Calculated properties

Q: What does r2SCAN give for Sc2Co3Ga (P63/mmc)?
A: The Poisson's ratio (Hill average) is 0.318, the longitudinal speed of sound in a polycrystal is 5.949 km/s, the transverse speed of sound in a polycrystal is 3.070 km/s and the elastic Debye temperature is 426.5 K.

Q: What does r2SCAN+rVV10 give for a RbMgMnCl₆(100) slab (C2, #5) (6.5 Å film)?
A: The electron affinity is 6.4 eV.

Q: What does TPSSh give for 2H-MoTe₂ (P6₃/mmc, #194)?
A: The calculated widest gap near the Fermi level is 1.167 eV and the calculated gap between filled and empty levels is 1.167 eV.
When it is measured, the band gap is 0.88 eV (2H, 300 K, infrared measurement at ambient conditions).

Q: What does HISS give for Pd₄S (P4̄2₁c, #114)?
A: The volume is 15 Å³/atom.

Task: estimate the N12 result for the point defect Sn_Sb (site 2 of 2) in Al₅As₂Sb₃ (Cm, #8) (1 in 9) (remark: doubtful).
Answer: net spin moment of the cell 0.008 μB and largest spin moment on one atom 0.001 μB

Q: What does PBEsol give for Al substituting for Si in HfSiO4 (I41/amd) (25% Al) (remark: doubtful: the moment doesn't fit the electron count, so bands are partly filled on this k-mesh)?
A: The net spin moment of the cell is 0.803 μB and the largest spin moment on one atom is 0.093 μB.

Q: What does WC give for a Li₄CuNBr₂(100) slab (Immm, #71) (9.1 Å film) (remark: doubtful: it includes the strain energy of another functional's geometry)?
A: The surface energy is 0.9 J/m2.

Task: estimate the HSE06 result for the point defect Ca_Sr in tetragonal SrTiO₃ (I4/mcm, #140) (1 in 8).
Answer: calculated widest gap near the Fermi level 3.459 eV and calculated gap between filled and empty levels 3.459 eV
When SrTiO3 (perovskite, I4/mcm) is measured, the band gap is 3.25 eV (single crystal, 8 K, time-gated photoluminescence).

Task: estimate the r2SCAN result for a HfPdNiAl(112̄0) slab (P3̄m1, #164) (10.4 Å film).
Answer: work function 4.4 eV

Q: What does PBEsol give for a MnPt₇Ge₂(100) slab (I4/mmm, #139) (3.9 Å film)?
A: The surface energy is 1.9 J/m2.

Q: What does HSE06 give for a NaCaP(110) slab (F4̄3m, #216) (19.0 Å film)?
A: The calculated band gap is 2.0 eV.

Task: estimate the PBEsol result for NbMo₃W₂CN₅ (Pm, #6).
Answer: density of states within about 0.4 eV of the Fermi level 0.414 states/eV per atom and energy of mixing from NbW5CN5 and NbMo5CN5 in the Pm structure -12.06 meV/atom

Task: estimate the r2SCAN result for WPt₅ (Cmmm, #65).
Answer: formation energy -0.2 eV/atom

Q: What does LDA give for a nanosheet of Sn₃S₅Se (P31m, #157) (2 layers) (remark: doubtful)?
A: The ionization potential is 6.5 eV.

Task: estimate the PBEsol result for a VGe₂(100) slab (I4/mmm, #139) (8.1 Å film).
Answer: calculated band gap 0.0 eV

Q: What does r2SCAN give for NaLiZnSe₂ (C2/m, #12)?
A: The volume is 22 Å³/atom.

Task: estimate the PET-OMat-S (machine-learned potential) result for a neutral Na vacancy (site 1 of 2) in Na2LiRhCl6 (R3) (30-atom cell, from the pure elements).
Answer: formation energy 3.5 eV

Q: What does LDA give for the (100) surface of MoCr3Rh4 (I4/mmm) (7.5 Å film) (remark: not the ground state; doubtful)?
A: The work function is 4.6 eV.

Task: estimate the r2SCAN result for a Mn₂ZnC(112̄0) slab (R3m, #160) (5.6 Å film).
Answer: magnetic moment 1.5 μB/atom

Q: What does HSE06 give for the point defect Ag_Ge (site 2 of 2) in HfGe₃O₈ (P2/m, #10) (1 in 12)?
A: The substitution energy is 7.7 eV.

Task: estimate the HSE06 result for the point defect As_Te (next to 1 Be and 3 Zn) in Be₂HgZnTe₄ (P3m1, #156) (1 in 16) (remark: doubtful: it includes the strain energy of another functional's geometry).
Answer: substitution energy 0.9 eV

Task: estimate the r2SCAN result for the point defect V_N× (next to 3 Mg, 1 Ti and 2 Zr) in Mg₂ZrTiN₄ (P2/m, #10) (48-atom cell).
Answer: calculated widest gap near the Fermi level 0.860 eV and calculated gap between filled and empty levels 0.000 eV

Q: What does r2SCAN+D4 give for In₃AlSb₄ (R3m, #160)?
A: The calculated widest gap near the Fermi level is 0.475 eV and the calculated gap between filled and empty levels is 0.475 eV.

Q: What does PBEsol give for a neutral In vacancy (next to 2 Ge and 4 S) in In4GeS3 (I4/mmm) (32-atom cell, from the pure elements)?
A: The formation energy is 1.0 eV.